crystal	symmetry	case	method	theoretical band-gap energy [eV]	experiment
Be	P6$_{3}$/mmc	+2.4% uniaxial strain parallel to [0001]	PBE+D3(BJ)	0.00	unstrained Be (P63/mmc): band gap 0 eV (a metal, no gap)
Y$_{2}$C	R$\bar{3}$m	+3% uniaxial strain parallel to [0001]	PBE	0.00	unstrained Y2C (R-3m): band gap 0 eV (metallic, no gap)
hexagonal Ag$_{2}$O	-	at the lattice parameters of Ag$_{2}$F	r2SCAN	0.00	unstrained Ag2O (Pn-3m): band gap 1.46 eV
tetragonal GeS$_{2}$	I$\bar{4}$2d	-	AM05	2.41	GeS2 (amorphous, glass): optical gap 3.2 eV (approximate)
InI	P6$_{3}$/mmc	at the lattice parameters of LaI	LDA	0.00	-
YAg$_{2}$In	Fm$\bar{3}$m	-	PBEsol	0.00	-
TaGeSi	P4/nmm	at the lattice parameters of WGeSi	WC	0.00	unstrained TaGeSi (phase not stated): band gap 0 eV (metallic, no gap)
Ti$_{2}$CN	P4/mmm	-	r2SCAN	0.00	-
beta-SiC	-	+2% uniaxial strain parallel to [110]	GW (G0W0 from PBE)	2.02	unstrained SiC (β, sphalerite, F-43m): band gap 2.3 eV (298 K)
MgHgS$_{2}$	P$\bar{4}$m2	biaxial ε$_{∥}$ = +2%, (001) plane	HSE06	2.08	-
KTaO3	Pm-3m	-	LDA	2.06	band gap 3.5 eV (n-type)
AgMgPdSn	F-43m	on the lattice of LiMgPdSn	PBEsol	0.00	-
cubic BN	-	pressurized to 20 GPa	PW91	4.60	BN (cubic, F-43m) at ambient pressure: band gap 6.4 eV
wurtzite CdTe	P63mc	at 1.5 GPa	PBEsol	0.78	CdTe (wurtzite, P63mc): band gap 1.53 eV (nanostructure, micro-photoluminescence)
hexagonal Li3P	P63/mmc	+2% biaxial strain in the (0001) plane, other dimensions held	PBE0	2.03	-
KF	Fm$\bar{3}$m	-	PBE0	9.14	band gap 10.72 eV (NaCl structure)
cubic ScN	-	+1% uniaxial strain parallel to [001]	PBEsol	0.00	unstrained ScN (Fm-3m): band gap 0.9 eV
FeAs$_{2}$	Pnnm	+1.5% uniaxial strain parallel to [100]	PBEsol	0.19	unstrained FeAs2 (marcasite/loellingite type, Pnnm): band gap 0.22 eV (thermal gap, from slope Eg/2kT, intrinsic above 170 K, resistivity vs temperature)
InGaB$_{2}$N$_{4}$	I$\bar{4}$	-	PBE0@PBE	4.62	-
rock-salt SrSe	Fm$\bar{3}$m	biaxial ε$_{∥}$ = -3.6%, (001) plane	GW (G0W0 from PBE)	3.22	unstrained SrSe (Fm-3m): band gap 3.81 eV (single crystal, optical spectra)
NaCl-type MgSe	-	-	HSE06@PBE	2.73	MgSe (zinc blende, F-43m): band gap 4.05 eV (300 K)
AlSb	F$\bar{4}$3m	biaxial ε$_{∥}$ = +1.5%, (001) plane	GW (G0W0 from PBE)	1.45	unstrained AlSb (F-43m): band gap 1.6 eV
CaMg$_{2}$Sb$_{2}$	P$\bar{3}$m1	biaxial ε$_{∥}$ = -1%, (0001) plane	PBE0@PBE	2.12	-
rutile MgF$_{2}$	P4$_{2}$/mnm	-1% uniaxial strain parallel to [001]	HSE06	9.38	unstrained MgF2 (P42/mnm): optical gap 11.8 eV (single crystal)